1. NiAs-type SnCu (P63/mmc): DFT (LDA) near-Fermi-level density of states (DOS, window half-width ≈ 0.2 eV) 0.333 states/eV per atom, mean Fermi velocity ⟨v_F⟩ 11.59 10⁵ m/s
2. Co2B (I4/mcm), at 8 gigapascals: DFT (r2SCAN) V/N 8.4 Å^3/atom [experiment: Co2B (I4/mcm) at ambient pressure: volume 8.85 Å³/atom (diffraction)]
3. Ca4PNBr2 (P2/m): DFT-PBEsol m_e* 0.47 mₑ
4. BaAuZnGa2 (I-4m2): PET-MAD-S 1.6 (machine-learned potential) Hill shear modulus 25.89 GPa, E_Hill 67.43 GPa, single-crystal elastic constant C11 103.0 GPa, single-crystal elastic constant C12 18.95 GPa, single-crystal elastic constant C13 48.51 GPa, single-crystal elastic constant C33 74.25 GPa
5. ordered MgZn0.25Cd0.75In (P-43m): DFT (r2SCAN) V/N 24.1 Å^3/atom
6. Cs2LiInF6 (P-3m1): hybrid DFT (HSE06) m_e* 0.56 mₑ
7. SrLa2Se4 (Fd-3m): hybrid DFT (HSE06) computed electronic band gap 3.13 eV
8. K2AuI (Fm-3m): SCAN+rVV10 hole eff. mass (directional harmonic avg.) 0.591 mₑ
9. BaRaSe2 (Pmmn), 2/2 superlattice: DFT-PBEsol ⟨ε_∞⟩ 5.407, static refractive index n(0) averaged over directions 2.325
10. Ba2Te2SeS (P1), -1.2% biaxial strain in the (001) plane: PET-OMat-S (machine-learned potential) lowest optical phonon frequency at Γ (imaginary shown as negative) 28.69 cm^-1
11. Ga2BP3 (P3m1), [0001] axis strained by +2.4%, remaining dimensions unchanged: B3LYP computed minimum direct energy gap 2.192 eV
12. PTaO4 (Cm): hybrid DFT (HSE06) computed minimum direct energy gap 3.520 eV